Computed values

In experiments on unstrained GeO2 (hexagonal, quartz type, P3121), the band gap is 6.6 eV. According to GW (G0W0 from r²SCAN), alpha-quartz GeO₂ (P3₁21) (+4.5% shear strain between [1-100] and [11-20]) has a theoretical smallest direct gap of 6.509 eV. According to M06-2X, ScAg₃As₂O₈ (C2/m) has a theoretical smallest direct gap of 6.272 eV. According to r²SCAN0, Ge₂STe (R3m) (at 2 GPa) has a theoretical smallest direct gap of 1.263 eV. According to TASK, Au₂ZnSiS₄ (Pmn2₁) (-1.2% biaxial strain in the (001) plane) has a theoretical smallest direct gap of 2.690 eV. According to HSE06, Cs₂PbBrI₃ (Immm) has a theoretical smallest direct gap of 2.470 eV. According to HSE06, Ti₂Se₃ (R3̄c) (remark: doubtful) has a theoretical smallest direct gap of 0.916 eV. In experiments on CaCl2 (Pnnm), the band gap is 10.5 eV (single crystal, XPS and quantum yield). According to r2SCAN, orthorhombic CaCl₂ (Pnnm) has a theoretical smallest direct gap of 6.068 eV. According to PBEsol, Mg2HgZnS4 (P3m1) has a theoretical smallest direct gap of 1.108 eV. At the revM11 level, BeGa₂SiN₄ (I4̄2m) (on the lattice of BeAl2SiN4) shows a theoretical smallest direct gap of 10.60 eV. Measurements on BN (hexagonal (layered), P63/mmc) find a smallest direct gap of 6.42 eV (film, 300 K, photocurrent excitation spectroscopy). At the GW (G0W0 from PBE) level, h-BN (P63/mmc) (started as P63/mmc) shows a theoretical smallest direct gap of 6.098 eV. According to HSE06, Al₃NP₂ (Imm2) (at 15 GPa) has a theoretical smallest direct gap of 0.637 eV. According to HSE06, InAl3PSb3 (R3m) (-2% uniaxial strain along [11-20]) has a theoretical smallest direct gap of 0.935 eV, an energy relative to the unstrained cell of 3.229 meV/atom and a uniaxial stress, positive in tension of -1.837 GPa.